- orthorhombic SrLa3Bi2 (No. 71): SevenNet-0 (machine-learned potential) shear modulus (Hill average) 8.58 GPa, Young's modulus (Hill average) 24.03 GPa, highest zone-centre vibration of the computed cell 117.2 cm⁻¹, energy of mixing from Sr2Bi and La2Bi in the I4/mmm structure 80.28 meV/atom, Poisson's ratio (Hill average) 0.400, longitudinal speed of sound in a polycrystal 2.684 km/s
- cubic Mo3Ag (No. 221): PET-OMat-S (machine-learned potential) shear modulus (Hill average) 82.81 GPa, Young's modulus (Hill average) 218.8 GPa, elastic constant C11 250.7 GPa, elastic constant C12 179.9 GPa, elastic constant C44 144.5 GPa, Poisson's ratio (Hill average) 0.321
- zinc-blende GaSb (No. 216), +2% isotropic strain within the (001) plane: DFT-PBEsol shear modulus (Hill average) 30.49 GPa, Young's modulus (Hill average) 75.17 GPa, energy relative to the unstrained cell 5.077 meV/atom, Poisson's ratio (Hill average) 0.233, longitudinal speed of sound in a polycrystal 4.002 km/s, transverse speed of sound in a polycrystal 2.362 km/s; vs observed: unstrained GaSb (F-43m): longitudinal speed of sound 4.3 km/s, transverse speed of sound 2.52 km/s; unstrained GaSb (cubic, F-43m): Young's modulus 76 GPa (298 K); unstrained GaSb (zincblende, F-43m): shear modulus 35.4 GPa (isotropic polycrystal average), Poisson's ratio 0.31
- tetragonal B2AsSb (No. 115): DFT-PBEsol shear modulus (Hill average) 102.9 GPa, Young's modulus (Hill average) 239.9 GPa, elastic constant C11 268.2 GPa, elastic constant C12 22.13 GPa, elastic constant C13 66.17 GPa
- rock-salt LiCl: DFT-PBEsol shear modulus (Hill average) 23.99 GPa, Young's modulus (Hill average) 58.70 GPa, elastic constant C11 64.36 GPa, elastic constant C12 20.88 GPa, elastic constant C44 25.62 GPa; vs observed: shear modulus 19.3 GPa, Young's modulus 47.97 GPa (NaCl structure, polycrystal, 298 K, Voigt-Reuss-Hill average of single-crystal constants, from single-crystal elastic constants), C11 49.3 GPa (at room temperature, on a single crystal), C12 22.23 GPa (NaCl type, single crystal, 299 K, adiabatic), C44 24.95 GPa (B1, single crystal, 298 K, adiabatic)
- orthorhombic HfZrTi2N2 (No. 38): PET-OMAD-S (machine-learned potential) shear modulus (Hill average) 121.8 GPa, Young's modulus (Hill average) 300.3 GPa, Poisson's ratio (Hill average) 0.233, longitudinal speed of sound in a polycrystal 6.632 km/s, transverse speed of sound in a polycrystal 3.911 km/s, elastic Debye temperature 539.5 K
- trigonal Zn2STe (No. 156), +3% isotropic strain within the (0001) plane: DFT-PBEsol shear modulus (Hill average) 24.99 GPa, Young's modulus (Hill average) 64.23 GPa, elastic constant C11 80.50 GPa, elastic constant C12 33.43 GPa, elastic constant C13 29.21 GPa
- wurtzite MgS: DFT-PBEsol shear modulus (Hill average) 17.67 GPa, Young's modulus (Hill average) 48.14 GPa, elastic constant C11 84.77 GPa, elastic constant C12 50.35 GPa, elastic constant C13 44.20 GPa
- NaTiS2 (R-3m): PET-OMAD-S (machine-learned potential) shear modulus (Hill average) 39.00 GPa, Young's modulus (Hill average) 97.13 GPa, elastic constant C11 125.0 GPa, elastic constant C12 31.07 GPa, elastic constant C13 39.39 GPa, elastic constant C33 103.2 GPa
- rock-salt SrS, 2 GPa: DFT-PBEsol shear modulus (Hill average) 37.03 GPa, Young's modulus (Hill average) 92.60 GPa, elastic constant C11 144.4 GPa, elastic constant C12 20.57 GPa, elastic constant C44 25.90 GPa
- hexagonal BaScGeH (No. 187): DFT (LDA) shear modulus (Hill average) 30.55 GPa, Young's modulus (Hill average) 77.31 GPa, Poisson's ratio (Hill average) 0.265, longitudinal speed of sound in a polycrystal 4.365 km/s, transverse speed of sound in a polycrystal 2.467 km/s, elastic Debye temperature 295.3 K
- tetragonal NbIr (No. 123): MACE-MPA-0 (machine-learned potential) shear modulus (Hill average) 104.0 GPa, Young's modulus (Hill average) 273.9 GPa, elastic constant C11 432.9 GPa, elastic constant C12 142.9 GPa, elastic constant C13 166.9 GPa, elastic constant C33 423.8 GPa; vs observed: Young's modulus 268 GPa (L1_0)
- trigonal Al2BP3 (No. 156): DFT-PBEsol shear modulus (Hill average) 54.96 GPa, Young's modulus (Hill average) 139.0 GPa, elastic constant C11 166.6 GPa, elastic constant C12 53.31 GPa, elastic constant C13 54.51 GPa
- wurtzite InP (P63mc): DFT-PBEsol shear modulus (Hill average) 31.91 GPa, Young's modulus (Hill average) 82.55 GPa, elastic constant C11 112.9 GPa, elastic constant C12 48.92 GPa, elastic constant C13 36.59 GPa; vs observed: InP (zincblende, F-43m): shear modulus 36.5 GPa (isotropic polycrystal average), Young's modulus 92 GPa (single crystal, 300 K, any direction within (111) plane, derived from measured elastic constants, ultrasound velocity)
- tetragonal Li2CaSiO4 (No. 121): DFT-PBEsol shear modulus (Hill average) 55.93 GPa, Young's modulus (Hill average) 141.1 GPa, elastic constant C11 226.8 GPa, elastic constant C12 48.77 GPa, elastic constant C13 73.02 GPa
- cubic BaF2: PET-OMAD-S (machine-learned potential) shear modulus (Hill average) 22.17 GPa, Young's modulus (Hill average) 59.57 GPa, elastic constant C11 91.61 GPa, elastic constant C12 49.42 GPa, elastic constant C44 22.91 GPa, highest zone-centre vibration of the computed cell 307.2 cm⁻¹; vs observed: shear modulus 25.1 GPa (frankdicksonite, 298 K), Young's modulus 65.8 GPa, C11 89.1 GPa (300 K), C12 41.8 GPa (single crystal, 298 K), C44 24.9 GPa (fluorite, single crystal)